In3Mg (Pm-3m) by r²SCAN => V/N 24.3 Å³ per atom
B5CSc2Ti2 (P3m1) by r²SCAN => V/N 10.3 Å³ per atom
F6MgTi (Imma) by r²SCAN => V/N 17.6 Å³ per atom
BaGe2Mg2Rh4 (P4/mmm) by r²SCAN => V/N 18.2 Å³ per atom
Ca4O10Ti3 (I4/mmm) by GGA-PBE => V/N 12.1 Å³ per atom
HgPSe3 (C2/c) by GGA-PBE => V/N 29.4 Å³ per atom [experimental value: volume 25.06 Å³/atom (diffraction)]
CdO6Pb2Te (P21/c) by r²SCAN => V/N 14.1 Å³ per atom
Ag3Yb5 (I4/mcm) by r²SCAN => V/N 27.2 Å³ per atom [experimental value: volume 29.33 Å³/atom (diffraction)]
NaMnBO3 (C2/c) by r2SCAN+U => V/N 10.8 Å³ per atom
As2GeLi2 (Ibam) by r²SCAN => V/N 21.1 Å³ per atom
Si6Ta2Zr (C222) by r²SCAN => V/N 15.1 Å³ per atom
CuMn2O3 (Immm) by r²SCAN => V/N 10.3 Å³ per atom
Ge2KNi2 (I4/mmm), ISPIN = 1 by r2SCAN+rVV10 => V/N 19.6 Å³ per atom
HfIr3 (P63/mmc) by r²SCAN => V/N 15.3 Å³ per atom [experimental value: HfIr3 (Pm-3m): volume 15.13 Å³/atom (diffraction)]
C3S2Cl4 (Cmme) by r2SCAN+D4 => V/N 21.5 Å³ per atom
NaYSe2 (P2/m) by r²SCAN => V/N 25.3 Å³ per atom